DFT results

Q: What does LDA give for Sr$_2$ZrPt$_3$Sb$_4$ [P-4m2]?
A: The volume is 23.6 Å³/atom.

Task: estimate the r2SCAN+D3(BJ) result for Ta2WS2Se4 [P3m1].
Answer: volume 21.3 Å³/atom

Q: What does PET-MAD-S 1.6 (machine-learned potential) give for ordered Ga$_{0.6}$Al$_{0.4}$As [I-4m2] ((001) biaxial strain, ε = +1%)?
A: The volume is 23.1 Å³/atom.

Task: estimate the HSE06 result for Y$_2$NbVO$_8$ [I-4m2] ((110) biaxial strain, ε = -0.5%).
Answer: volume 13.8 Å³/atom

Task: estimate the vdW-DF-cx result for In$_2$Pb [Fm-3m].
Answer: volume 32.7 Å³/atom

Q: What does r2SCAN give for LaPtSbO6 [P312]?
A: The volume is 14.0 Å³/atom.

Q: What does r2SCAN give for perovskite CdCsF₃?
A: The volume is 18.1 Å³/atom.

Q: What does PET-OMat-S (machine-learned potential) give for Ta$_3$VNi$_2$ [Fmm2]?
A: The volume is 15.0 Å³/atom.

Q: What does LDA give for SnAt$_2$ [R-3m]?
A: The volume is 40.8 Å³/atom.

Q: What does PBEsol give for Mg$_4$Pt$_2$Ag [R-3m]?
A: The volume is 17.8 Å³/atom.

Task: estimate the r2SCAN result for Hg$_3$Zn$_2$Se$_2$Te$_3$ [Imm2].
Answer: volume 30.1 Å³/atom

Task: estimate the PET-OMat-S (machine-learned potential) result for Ni3Fe2Co2 [Imm2].
Answer: volume 11.1 Å³/atom

Q: What does r2SCAN give for Zn$_4$Cu$_3$ [I4/mmm]?
A: The volume is 12.7 Å³/atom.

Task: estimate the r2SCAN result for Fe$_3$Zn [I4/mmm] (remark: doubtful: it relaxed to a cell whose proportions differ from the given one's by over 8%).
Answer: volume 12.2 Å³/atom

Q: What does PET-MAD-S 1.6 (machine-learned potential) give for KSnAs [P6$_3$mc] ((10-10) biaxial strain, ε = +1%)?
A: The volume is 31.9 Å³/atom.
As measured, unstrained KSnAs (P63mc) has a volume of 31.21 Å³/atom (diffraction).

Task: estimate the HSE06 result for Hf$_2$Ge [I4/mcm] (uniaxially strained by +1.5% along [110]).
Answer: volume 19.5 Å³/atom

Q: What does r2SCAN give for AlO₃Ti [R-3] ((0001) plane strained biaxially by +1%)?
A: The volume is 9.7 Å³/atom.

Q: What does PBEsol give for ZrTaCoSi$_2$ [I-4m2]?
A: The volume is 15.5 Å³/atom.

Task: estimate the LDA result for GeSe [P63/mmc] (+1.2% biaxial strain in the (10-10) plane).
Answer: volume 21.5 Å³/atom
As measured, unstrained GeSe (Pnma) has a volume of 22.91 Å³/atom (diffraction).

Task: estimate the PBEsol result for LaY$_5$Bi$_6$ [C2/m] (uniaxially strained by -1.6% along [100]).
Answer: volume 31.0 Å³/atom

Q: What does MACE-MPA-0 (machine-learned potential) give for HfCo4Zn2Ge [P4/mmm]?
A: The volume is 12.7 Å³/atom.

Q: What does LDA give for Hf$_6$CoS$_2$ [P-62m]?
A: The volume is 16.6 Å³/atom.

Q: What does r2SCAN give for Rh$_2$B$_3$ [P6$_3$/mmc]?
A: The volume is 9.7 Å³/atom.

Q: What does HSE06 give for cassiterite (SnO$_2$) ((100) biaxial strain, ε = -0.75%)?
A: The volume is 12.0 Å³/atom.
In experiments on unstrained SnO2 (P42/mnm), the volume is 11.92 Å³/atom (diffraction).

Q: What does r2SCAN give for CdBiAsO$_5$ [P-1]?
A: The volume is 14.6 Å³/atom.

Q: What does HSE12s+SOC give for CaMg [Pm-3m]?
A: The volume is 32.0 Å³/atom.

Task: estimate the PBEsol result for KLi₄Rb₃Te₄ [I4mm, #107].
Answer: volume 30.8 Å³/atom

Task: estimate the PET-OMat-S (machine-learned potential) result for RePd$_5$ [Cmmm] ((001) biaxial strain, ε = -1.2%).
Answer: volume 14.9 Å³/atom

Task: estimate the GFN1-xTB (tight binding) result for GaAl$_3$P$_2$As$_2$ [Amm2] ((010) biaxial strain, ε = -0.8%).
Answer: volume 21.6 Å³/atom

Task: estimate the r2SCAN result for In$_4$NP$_2$As [Pm] ((100) biaxial strain, ε = -3%).
Answer: volume 22.4 Å³/atom

Q: What does r2SCAN give for TaO [I-4m2] (remark: doubtful)?
A: The volume is 12.6 Å³/atom.
When TaO (Fm-3m) is measured, the volume is 10.81 Å³/atom (diffraction).

Q: What does r2SCAN give for PtPd2Cu6 [C2/m]?
A: The volume is 12.8 Å³/atom.